Compound & Space group & System & Functional & Remark & Computed band gap E$_{g}$ [eV] & measured \\
\hline
SnGe4Si7 & Cm & -3% biaxial strain in the (010) plane, other dimensions held & r²SCAN & doubtful: so small a gap may close between the k-points & 0.03 & - \\
Sr$_{3}$Ca$_{3}$As$_{4}$N$_{2}$ & P$\bar{6}$2m & - & HSE & - & 0.80 & - \\
Zn$_{3}$S$_{2}$Se & P6$_{3}$mc & at 8 GPa & B3PW91 & - & 3.54 & - \\
CaTl2Se2O8 & R-3m & - & DD-r2SCANH & - & 6.78 & - \\
NiAg$_{8}$In$_{5}$ & Amm2 & -0.5% biaxial strain in the (001) plane & GGA-PBEsol & - & 0.00 & - \\
MnPt$_{3}$ & P4/mmm & - & WC & not the ground state & 0.00 & - \\
BeHg5Te6 & P3m1 & - & HSE & - & 0.22 & - \\
NaUO3 & Pm-3m & - & PBEsol+SOC & doubtful: the gap is so narrow that the bands may be crossed or inverted & 0.02 & - \\
YScSe$_{2}$O$_{6}$F$_{2}$ & Pm & - & TASK & - & 4.72 & - \\
γ-lead tetragermanate & - & - & HSEsol & - & 5.24 & - \\
Sr$_{3}$PbH$_{2}$ & Cmcm & - & WC & doubtful: the gap is so narrow that the bands may be crossed or inverted & 0.09 & - \\
SiH8 & I-4m2 & at 1 GPa & vdW-DF & - & 7.32 & - \\
delafossite ScCuO$_{2}$ & R$\bar{3}$m & +3% biaxial strain in the (0001) plane & HSE & - & 3.64 & unstrained ScCuO2 (3-layer polytype, R-3m): optical gap = 3.88 eV (powder, UV-vis absorption spectra) \\
ordered K$_{1.75}$Na$_{0.25}$O & Imm2 & - & HSE & - & 1.94 & - \\
Mo$_{2}$WPt$_{6}$Cu$_{3}$ & Cmmm & +2% biaxial strain in the (001) plane & r2SCAN+SOC & - & 0.00 & - \\
rock-salt GeS & Fm-3m & - & r2SCAN+SOC & doubtful: so small a gap may close between the k-points & 0.05 & GeS (Pnma): band gap = 1.77 eV (298 K) \\